- pyrochlore Lu2V2O7 (Fd-3m), +2.4% uniaxial strain along [110], other dimensions held: GGA-PBEsol (remark: without LO-TO splitting) highest optical phonon frequency at Γ 636 cm⁻¹
- CaCuAl (P-62m): GGA-PBEsol (remark: without LO-TO splitting) highest optical phonon frequency at Γ 300 cm⁻¹
- BeCdSeTe (Pmm2), +1% biaxial strain in the (100) plane: GGA-PBEsol (remark: without LO-TO splitting) highest optical phonon frequency at Γ 459 cm⁻¹
- CaPdAl6 (P4/mmm), (001) plane strained biaxially by -2.4%, remaining dimensions unchanged: HSE (remark: without LO-TO splitting) highest optical phonon frequency at Γ 439 cm⁻¹
- K3ScCl6 (R-3), +1.6% uniaxial strain along [0001]: MACE-MPA-0 (machine-learned potential) (remark: without LO-TO splitting) highest optical phonon frequency at Γ 268 cm⁻¹
- CsNaCdS2 (P3m1): PET-MAD-S 1.6 (machine-learned potential) (remark: without LO-TO splitting) highest optical phonon frequency at Γ 279 cm⁻¹
- NiCu4 (I4/m), (001) plane strained biaxially by +2.4%, remaining dimensions unchanged: HSE (remark: without LO-TO splitting) highest optical phonon frequency at Γ 206 cm⁻¹
- Ca4AgAs (P2/m): HSE06+D3(BJ) (remark: without LO-TO splitting) highest optical phonon frequency at Γ 207 cm⁻¹
- cubic indium(III) nitride: vdW-DF3-opt2 (remark: without LO-TO splitting) highest optical phonon frequency at Γ 444 cm⁻¹; vs experiment: InN (F-43m): highest zone-centre phonon 457 cm⁻¹ (film, Raman scattering)
- CdZn2STe2 (I-4m2), +1.5% uniaxial strain along [001]: MACE-MPA-0 (machine-learned potential) (remark: without LO-TO splitting) highest optical phonon frequency at Γ 236 cm⁻¹
- Ag2Pt3Zn (P4/mmm): GGA-PBEsol (remark: without LO-TO splitting) highest optical phonon frequency at Γ 224 cm⁻¹
- OsGa (Pm-3m), keeping the FeGa lattice: HSE (remark: without LO-TO splitting) highest optical phonon frequency at Γ 203 cm⁻¹
- AgHSe (Aem2), +1% (100) biaxial strain: HSE06+D3(BJ) (remark: doubtful: it relaxed to a cell whose proportions differ from the given one's by over 8%; without LO-TO splitting) highest optical phonon frequency at Γ 2359 cm⁻¹
- NbAgIn2 (P4/mmm): MACE-MPA-0 (machine-learned potential) (remark: without LO-TO splitting) highest optical phonon frequency at Γ 178 cm⁻¹
- MgNiGa (I4mm): HISS (remark: without LO-TO splitting) highest optical phonon frequency at Γ 313 cm⁻¹
- Ca2TlIO6 (R3): GGA-PBEsol (remark: without LO-TO splitting) highest optical phonon frequency at Γ 660 cm⁻¹